Computed values

According to r2SCAN, Nb4CoGe (space group No. 124) has a cell volume per atom of 16.3 A^3/atom.
According to r2SCAN, Na3RhSi (space group No. 187) has a cell volume per atom of 28.4 A^3/atom.
According to r2SCAN+U, Li7Mn2O6F3 (space group P-31m) has a cell volume per atom of 8.1 A^3/atom.
According to r2SCAN, Heusler YAu2In (space group Fm-3m) has a cell volume per atom of 21.0 A^3/atom. When it is measured, the volume is 20.47 Å³/atom (diffraction).
According to r2SCAN+rVV10, BaAlI7 (space group P-421m) has a cell volume per atom of 50.8 A^3/atom.
According to r2SCAN, PdBi (space group No. 63) has a cell volume per atom of 21.5 A^3/atom. Measurements on PdBi (P63/mmc) find a volume of 22.04 Å³/atom (diffraction).
According to r2SCAN, SrAuAl (space group Imm2) has a cell volume per atom of 24.5 A^3/atom.
According to PBEsol, Tl4BS3Br (space group No. 8) has a cell volume per atom of 26.9 A^3/atom.
At the rev-vdW-DF2 level, InRhCl6 (space group No. 149) shows a cell volume per atom of 24.8 A^3/atom.
According to r2SCAN, V3Tc2 (space group P4/mmm) has a cell volume per atom of 13.5 A^3/atom.
At the r2SCAN+rVV10 level, ErOAt (space group No. 129) shows a cell volume per atom of 24.1 A^3/atom.
According to r2SCAN, Cs3CuTiSe4 (space group P2/c) has a cell volume per atom of 38.3 A^3/atom.